Calculated properties

| formula | space group | case | functional | remark | result | experiment |
|---|---|---|---|---|---|---|
| hexagonal Lu$_2$Ni$_2$GeSi | P$\bar{6}$m2 | fixed La$_2$Ni$_2$GeSi cell | revTPSS | - | computed VBM–CBM gap 0.00 eV | - |
| CaHfF6 | Fm-3m | - | DFT-LDA | - | computed min. direct gap 7.237 eV | - |
| Mg6Hf2ZrIn3 | C2/m | at 8 GPa | r2SCAN meta-GGA | - | unit cell dimension a 10.53 Å; length of lattice vector b 5.960 Å; c 7.373 Å; ρ 6.737 g/cc; mean nearest-neighbour distance 2.978 Å; shortest Hf–X distance (X in the first shell) 2.976 Å | - |
| tetragonal HfSnO$_4$ | I$\bar{4}$m2 | - | r2SCAN meta-GGA | - | computed min. direct gap 4.160 eV | - |
| orthorhombic Ag$_3$Sn | - | [010] axis strained uniaxially by +1.5% | DFT (PBEsol) | - | DOS within ~0.2 eV of E$_F$ 0.255 states/eV per atom; strain energy E$_s$ 1.137 meV atom⁻¹; σ (uniaxial, tension positive) 1.138 GPa | - |
| InGaO$_3$ II | - | -2.25% strain along the [11$\bar{2}$0] axis, no transverse cell relaxation | r²SCAN+D4 | - | strain energy E$_s$ 5.675 meV atom⁻¹; σ (uniaxial, tension positive) -7.213 GPa | - |
| Cd5S4Se | R3m | at 8 GPa | HSE06 hybrid DFT | - | change in cell volume -10.36 % | - |
| rhombohedral BaBiAsB$_2$O$_7$ | R3 | - | MACE-MPA-0+D3(BJ) (machine-learned potential) | doubtful: the cell and its end members may not have kept one structure | enthalpy of mixing ΔH$_{mix}$ from the R32 end members BaAs$_2$B$_2$O$_7$ and BaBi$_2$B$_2$O$_7$ -15.45 meV atom⁻¹ | - |
| rhombohedral In$_2$GaAlP$_4$ | R3m | fixed In$_2$GaAlAs$_4$ cell | GW (G0W0 from r²SCAN) | - | computed min. direct gap 1.321 eV | - |
| hexagonal InLuZn | P$\bar{6}$2m | fixed MgLuZn cell | r2SCAN meta-GGA | - | lowest optical-branch frequency at the BZ center (negative for an imaginary mode) 71.45 cm-1 | - |
| triclinic BaPtSe$_6$ | P$\bar{1}$ | - | r2SCAN meta-GGA | doubtful | mean electronic dielectric constant ε$_∞$ 6.984; zero-frequency electronic refractive index (directional average) 2.643 | - |
| tetragonal Mn$_2$FeGa | P4/mmm | - | DFT (PBEsol) | - | computed VBM–CBM gap 0.00 eV | - |
| triclinic CF$_5$NS$_2$ | P$\bar{1}$ | at a pressure of 1 GPa | r²SCAN+D3(BJ) | - | unit cell dimension a 4.649 Å; length of lattice vector b 7.083 Å; c 7.553 Å; ρ 2.490 g/cc; mean nearest-neighbour distance 1.500 Å; shortest N–X distance (X in the first shell) 1.218 Å | CF5NS2 (P-1): a = 4.851, b = 7.407, c = 7.946 Å (single crystal, low-temperature single-crystal X-ray diffraction, on the paper's own axes) |
| triclinic LiAgZnSiSe$_3$Te | P1 | - | HISS+SOC | - | computed VBM–CBM gap 2.15 eV | - |
| tetragonal NiPdO$_2$ | I4$_1$22 | - | r²SCAN+rVV10 | doubtful: it includes the strain energy of another functional's geometry | heat of formation -0.87 eV/atom | - |
| CaRh4P3 | P4/mmm | - | PET-MAD-S 1.6 (machine-learned potential) | - | bulk modulus B$_0$ 146 GPa | - |
| BaZnGa | P4/nmm | - | MACE-MPA-0 (machine-learned potential) | - | elastic stiffness coefficient c$_{44}$ 16.65 GPa; Poisson's ratio (Voigt–Reuss–Hill average) 0.202; polycrystalline longitudinal elastic wave velocity v$_l$ 2.723 km s⁻¹; transverse sound velocity v$_t$ of the polycrystalline aggregate 1.663 km s⁻¹; Debye temperature (elastic) 179.1 K | - |
| orthorhombic MnFe$_2$Al$_3$ | Cmmm | - | HSE06 hybrid DFT | - | DOS within ~0.4 eV of E$_F$ 0.284 states/eV per atom; maximum site-projected spin moment 3.687 Bohr magnetons | - |
| monoclinic Ag$_2$HgSnS$_3$Se | Cm | [010] axis strained uniaxially by -2% | DFT (PBEsol) | - | atomic volume 24.5 Å^3/atom | - |
| rhombohedral Pb$_4$CdSTe$_4$ | R$\bar{3}$m | - | DD-r²SCANH | - | computed min. direct gap 1.158 eV | - |
| tetragonal Rb$_2$KTcO$_4$ | I$\bar{4}$ | at a pressure of 5 GPa | r²SCAN0 | - | computed min. direct gap 3.710 eV | - |
| rhombohedral ZnCrF$_6$ | R$\bar{3}$ | - | r2SCAN meta-GGA | without LO-TO splitting | top zone-centre optical mode 644 cm-1 | - |
| HfAuAl | F-43m | - | DFT (PBEsol) | - | bulk modulus B$_0$ 134 GPa | - |
| cubic RuPtZnAl | F$\bar{4}$3m | - | DFT (PBEsol) | - | Debye temperature (elastic) 412.9 K | - |